Compound & Symmetry & Case & observed & Theory & Remark & Result \\
\hline
strontium titanium iron oxide (Sr3TiFe2O9) & P4/mmm & - & - & hybrid DFT (HSE06) & - & magnetic moment 0.53 μB per atom \\
Pd-Au-Ag compound PdAu4Ag3 & I4/mmm & (001) in-plane biaxial strain of +2.4% & - & DFT (PBEsol) & - & volume 16.6 Å³ per atom \\
Pb5Mg2S5Se2 & Cm & - & - & DFT (r2SCAN) & - & lattice constant a 18.14 Å; lattice constant b 4.087 Å; lattice constant c 10.07 Å; density 6.683 g/cm³; mean distance to the nearest neighbour 2.758 Å; β of the conventional cell 110.9 ° \\
Hg-Cu compound HgCu5 & Amm2 & - & - & PBEsol+D3(BJ) & doubtful: it includes the strain energy of another functional's geometry & energy relative to the P-62m structure 38.71 meV/atom \\
ordered Cs0.5Rb0.5NaSe0.5S0.5 & C2 & - & - & DFT (PBEsol) & doubtful: it relaxed to a cell whose proportions differ from the given one's by over 8% & volume 30.0 Å³ per atom \\
monoclinic copper germanium sulphide & - & (100) in-plane biaxial strain of -2% & unstrained Cu2GeS3 (Cc): band gap = 1.59 eV (exciton photoluminescence) & hybrid DFT (HSE06) & - & calculated band gap 1.57 eV \\
V-Re compound V2Re7 & P-3m1 & - & - & DFT (r2SCAN) & - & calculated band gap 0.00 eV \\
Fe3Se4 & C2/m & -3% uniaxial strain along [100] & Fe3Se4 (C2/m): b = 3.53 Å (diffraction, on the paper's own axes); unstrained Fe3Se4 (monoclinic, pseudo NiAs type, C2/m): density = 6.52 g/cm³ (powder, 293 K, X-ray density from cell, neutron diffraction) & DFT (PBEsol) & - & lattice constant a 11.43 Å; lattice constant b 3.500 Å; lattice constant c 5.941 Å; density 7.684 g/cm³; mean distance to the nearest neighbour 2.345 Å; shortest distance from Fe to its first shell of neighbours 2.318 Å \\
CdSiO3 & P21/c & +2% uniaxial strain along [010] & unstrained CdSiO3 (P21/c): volume = 12.62 Å³/atom (293 K, diffraction) & PET-OMat-S+D3(BJ) (machine-learned potential) & - & volume 13.1 Å³ per atom \\
LaLuV2O8 & I-4m2 & -2.4% biaxial strain in the (100) plane & - & hybrid DFT (HSE06) & - & calculated band gap 4.47 eV \\
CoSn4 & P4/nbm & - & - & HISS & doubtful & density of states within about 0.2 eV of the Fermi level 0.283 states/eV per atom \\
Pt-Cu-Al compound PtCuAl6 & P4/mmm & - & - & DFT (r2SCAN) & - & volume 14.9 Å³ per atom \\
PbHgSSe & R-3m & - & - & PET-MAD-S 1.6 (machine-learned potential) & - & formation energy -0.38 eV per atom \\
ordered AgInS1.5Te0.25Se0.25 & P1 & - & - & WC & doubtful: it includes the strain energy of another functional's geometry & formation energy -0.38 eV per atom \\
NbS2 & R-3m & +4.5% uniaxial strain along [1-100], other dimensions held & unstrained NbS2 (phase not stated): band gap = 0 eV (a metal, no gap) & GFN1-xTB (tight binding) & - & calculated band gap 0.00 eV \\
Zr3In2Ga & P4/mmm & -1.5% uniaxial strain along [100] & - & PET-OMat-S (machine-learned potential) & - & volume 20.9 Å³ per atom \\
ordered MnRu2Si0.5Ge0.5 & P4/mmm & - & - & SevenNet-0 (machine-learned potential) & without LO-TO splitting & highest zone-center phonon 291 cm⁻¹ \\
Y-Zn-Cu compound Y2Zn2Cu & C2/m & - & - & PET-OMat-S (machine-learned potential) & - & shear modulus (Hill average) 18.97 GPa; Young's modulus (Hill average) 51.90 GPa; Poisson's ratio (Hill average) 0.368; longitudinal speed of sound in a polycrystal 3.918 km/s; transverse speed of sound in a polycrystal 1.792 km/s; elastic Debye temperature 218.2 K \\
CCl3F3Sn & C2/m & - & - & rVV10 & - & hole mass (harmonic mean over directions) 2.911 m_e \\
La3Hg2Sn4 & C2/m & - & - & r2SCAN+rVV10 & - & formation energy -0.75 eV per atom \\
V-Pt compound VPt4 & C2/m & - & - & hybrid DFT (HSE06) & - & density of states within about 0.4 eV of the Fermi level 0.826 states/eV per atom \\
barium aluminum zirconium oxide (BaAl2ZrO6) & R32 & at a pressure of 12 GPa & - & DFT (PBEsol) & - & volume 10.1 Å³ per atom \\
TiBa2STe2Se & Immm & constrained to the Ba2ZrSTe2Se lattice & - & DFT (r2SCAN) & - & mean distance to the nearest neighbour 2.879 Å; mean distance from the Ti site to its 6 nearest neighbours 2.662 Å \\
H5NCl2 & Imm2 & - & - & DFT-LDA & - & calculated band gap 5.43 eV \\